DFT results

Task: estimate the PET-OMat-S (machine-learned potential) result for an Y-for-Sc substitution (YSc) in K$_3$ScCl$_6$ (space group R$\bar{3}$) (1-in-4 replacement).
Answer: substitutional energy -0.76 eV

Q: What does HSE06 give for a Hg-for-In substitution (HgIn) (site 2 of 2) in InGaSb$_2$ (space group Pmn2$_1$) (1-in-8 replacement) (remark: doubtful)?
A: The substitutional energy is 0.93 eV.

Q: What does TASK give for a 2D form of SbSeCl (space group R$\bar{3}$m) (number of layers: 5) (remark: doubtful)?
A: The EA is 4.74 eV.

Q: What does SOGGA give for a Ga-for-In substitution (GaIn) in Fe$_7$InN$_2$ (space group Fm$\bar{3}$m) (1-in-4 replacement) (remark: doubtful: it includes the strain energy of another functional's geometry)?
A: The substitutional energy is -0.86 eV.

Task: estimate the r2SCAN result for AuB (space group Fmmm).
Answer: volume per atom 14.4 Å³/atom

Q: What does SCAN+rVV10 give for an Ir-for-Ca substitution (IrCa) in titanite-type CaGe$_2$O$_5$ (space group C2/c) (1-in-4 replacement)?
A: The cell spin magnetic moment is 1 Bohr magnetons and the largest on-site spin moment is 0.779 Bohr magnetons.

Q: What does PBEsol give for Li$_3$SmBi$_2$ (space group P$\bar{3}$m1) (remark: doubtful)?
A: The electronic density of states near the Fermi level (within about 0.2 eV) is 1.779 states/eV per atom.

Task: estimate the r2SCAN+rVV10 result for Ni$_6$Zn$_2$N (space group Fm$\bar{3}$m).
Answer: electronic density of states near the Fermi level (within about 0.2 eV) 0.642 states/eV per atom

Task: estimate the HSE06 result for Sn$_4$Ge$_6$SiC (space group Cm).
Answer: theoretical bandgap energy 0.00 eV

Task: estimate the PBEsol result for a Hf-for-Zr substitution (HfZr) in ZrCu$_5$ (space group P6/mmm) (1-in-6 replacement).
Answer: electronic density of states near the Fermi level (within about 0.4 eV) 0.690 states/eV per atom

Q: What does rev-vdW-DF2 give for a Cu$_2$HgGeS$_3$Te(010) slab (space group Cm) (d$_{slab}$ = 4.0 Å) (remark: doubtful: it includes the strain energy of another functional's geometry)?
A: The E$_{surf}$ is 0.48 J m⁻².

Task: estimate the r2SCAN result for Sr5CaZn6 (space group C2/m).
Answer: electronic density of states near the Fermi level (within about 0.4 eV) 0.678 states/eV per atom

Task: estimate the DD-r2SCANH result for a Na-for-Ta substitution (NaTa) in M'-type YTaO$_4$ (x_Na = 25%).
Answer: theoretical electronic gap between occupied and empty levels 3.432 eV, cell spin magnetic moment 4 Bohr magnetons and largest on-site spin moment 0.848 Bohr magnetons

Q: What does optB88-vdW give for a neutral vacant Al site (VAl) in Ba$_2$Au$_3$Zn$_4$Al (space group P$\bar{4}$m2) (40-site supercell, all Δμ = 0 relative to the elemental phases) (remark: doubtful: it includes the strain energy of another functional's geometry)?
A: The defect formation enthalpy ΔH$_f$ is 0.77 eV.

Task: estimate the MN15 result for a Zn-for-Ga substitution (ZnGa) in GaAlTe$_2$ (space group P$\bar{6}$m2) (1-in-8 replacement).
Answer: theoretical electronic gap between occupied and empty levels 0.000 eV

Task: estimate the HISS result for a 2D form of YClBr$_2$ (space group C2/m) (number of layers: 3).
Answer: EA 3.06 eV

Task: estimate the LDA result for the ordered In0.2Ga0.2Al0.6P (1 0 0) surface (space group Imm2) (d_slab = 7.8 Å) (remark: doubtful: it includes the strain energy of another functional's geometry).
Answer: E$_{surf}$ 0.98 J m⁻²

Q: What does r2SCAN give for a neutral Ti vacancy (site 2 of 3) in Ti5TaC5 (space group P-1) (33-atom cell, from the pure elements)?
A: The defect formation enthalpy ΔH$_f$ is 6.96 eV.

Q: What does r2SCAN+SOC give for a Cu-for-Zn substitution (CuZn) (next to 4 Te) in HgZnSeTe (space group P$\bar{4}$m2) (1-in-8 replacement) (remark: doubtful: it includes the strain energy of another functional's geometry)?
A: The substitutional energy is 0.97 eV.

Task: estimate the r2SCAN+rVV10+SOC result for a 2D form of Ge$_2$SnF$_8$ (space group C2/m) (number of layers: 2).
Answer: cleaving energy 0.24 J m⁻²

Task: estimate the HSE06 result for SrPdF$_6$ (space group R$\bar{3}$).
Answer: theoretical largest spacing between adjacent energy levels near the Fermi level 4.697 eV and theoretical electronic gap between occupied and empty levels 4.697 eV

Task: estimate the r2SCAN result for a Cd-for-In substitution (CdIn) in Hf$_2$TiInC (space group P2/m) (1-in-6 replacement).
Answer: lattice parameter a 4.249 Å, cell parameter along the b axis 4.488 Å, unit cell dimension c 4.509 Å, ⟨d$_{NN}$⟩ (dopant site, 12-fold coordination) 3.123 Å and relative change in volume per atom -0.117 %

Q: What does WC give for a F-for-O substitution (FO) in SrRuTeO$_6$ (space group P312) (1-in-18 replacement)?
A: The cell spin magnetic moment is 4.999 Bohr magnetons and the largest on-site spin moment is 1.202 Bohr magnetons.

Q: What does HSE06 give for a Fe-for-B substitution (FeB) in cubic BAs (space group F$\bar{4}$3m) (1-in-27 replacement)?
A: The theoretical largest spacing between adjacent energy levels near the Fermi level is 0.524 eV, the theoretical electronic gap between occupied and empty levels is 0.000 eV, the cell spin magnetic moment is 1 Bohr magnetons and the largest on-site spin moment is 1.790 Bohr magnetons.
Measurements on undoped BAs (cubic (zinc blende), F-43m) find a band gap of 1.82 eV (single crystal, 300 K, UV-visible absorption).

Q: What does HSE06 give for a (110) film of TiMoC (about 8 Å thick, with V for the outermost Ti) (remark: doubtful: this k-mesh is coarse for a metal)?
A: The work function is 3.79 eV.

Q: What does r2SCANh give for cotunnite-type ZrO$_2$?
A: The median optical excitation energy is 9.270 eV.

Q: What does r2SCAN give for a 2D form of PbZnTe$_2$ (space group P3m1) (thickness 1 layer) (remark: doubtful)?
A: The EA is 4.13 eV.

Q: What does HISS give for a HgZn$_4$S$_3$Te$_2$(010) slab (space group Cm) (d$_{slab}$ = 4.1 Å)?
A: The E$_{vac}$ − E$_{VBM}$ is 6.51 eV.

Q: What does LDA give for a neutral Se vacancy (site 2 of 5) in Zr4SnSe5Te5 (space group P3m1) (45-atom cell)?
A: The electronic density of states near the Fermi level (within about 0.4 eV) is 0.364 states/eV per atom.

Task: estimate the N12 result for CaLa$_2$Ni$_4$Ga$_2$ (space group C2/m) (remark: doubtful: it includes the strain energy of another functional's geometry).
Answer: formation energy per atom -0.49 eV/atom

Task: estimate the PBEsol result for a TlHgCl$_3$(100) slab (space group Pnma) (d$_{slab}$ = 9.1 Å).
Answer: E$_{surf}$ 0.18 J m⁻²

Task: estimate the r2SCAN+rVV10 result for a neutral vacant O site (VO) (next to 4 Y) in Y$_6$IrO$_{12}$ (space group R$\bar{3}$) (38-site supercell) (remark: doubtful).
Answer: theoretical largest spacing between adjacent energy levels near the Fermi level 1.655 eV